OFR2 predicts that Ta incorporated on the Nb sublattice (site 1 of 2) in a sheet of Nb2Se3 (sublattice concentration 1/14) (remark: doubtful) has a work function of 5.1 eV.
r2SCAN+D3(BJ) predicts that åkermanite-type Sr2CuSi2O7 has a largest spin moment on one atom of 0.708 μB.
TM gives YVSe4 in I41/a a formation energy of -0.9 eV/atom.
HSE06 predicts that Zn4SnPbGe2As8 in C2 has a volume of 24 Å³/atom.
PBEsol predicts that a (100) film of Mg3Si2 (about 8 Å thick, with Li for the outermost Mg) has a mean distance to the nearest neighbour of 2.574 Å, a height between the outermost atoms of 6.513 Å and a distance from a replaced site to the nearest atom of the rest of the film of 2.615 Å.
PET-OMat-S (machine-learned potential) gives ordered Mg0.5Cd0.5S(110) surface in Pmc21 (14.1-Å-thick slab) a surface energy of 0.4 J/m2.
HSE06+D3(BJ) predicts that a nanosheet of Pt3TeSe5 in R3 (2 layers thick) (remark: doubtful) has an ionization energy of 5.5 eV.
PBEsol+DMFT predicts that Ag substituting for Mn (next to 4 Mn and 4 Si) in Mn3Si in Fm-3m (1 in 24) has a largest lasting moment of a d shell in the paramagnet of 2.296 μB and a largest instantaneous moment of a d shell of 2.748 μB.
r2SCAN predicts that In2Al(010) surface in Fddd (7.2-Å-thick slab) has a density of states within about 0.2 eV of the Fermi level of 0.478 states/eV per atom.
r2SCAN predicts that Pd incorporated on the Ru sublattice in Ca2RuIr3Si4 in P-4m2 (sublattice concentration 1/4) has a substitution energy of -0.2 eV.
r2SCAN gives a neutral C vacancy (next to 6 Ta) in V2HfTa2C5 in R3m (calculated in a cell of 40 atoms) a mean outward shift of the defect site's first shell of neighbours of 0.029 Å and a largest shift of a host atom of 0.124 Å.
r2SCAN predicts that Rh6Zn5B in Immm has a density of states within about 0.4 eV of the Fermi level of 0.611 states/eV per atom.
r2SCAN predicts that MgZr3 in Pmmn has a lattice constant a of 5.182 Å, a lattice constant b of 6.270 Å, a lattice constant c of 5.594 Å, a density of 5.445 g/cm³, a mean distance to the nearest neighbour of 3.123 Å and a shortest distance between two atoms of 3.110 Å.
PBEsol gives I incorporated on the Te sublattice in Ga2S2Te in I41md (sublattice concentration 1/6) a substitution energy of 0.8 eV.
PBEsol predicts that LaZn4 in Cmcm has a formation energy of -0.3 eV/atom. In experiments on it, the formation enthalpy is -162 kJ/mol (powder, 298 K, solution calorimetry in liquid tin).
rVV10 gives Hf2ZrS4Se2 in C2 a lowest optical phonon at the zone centre (negative if imaginary) of 51.87 cm⁻¹.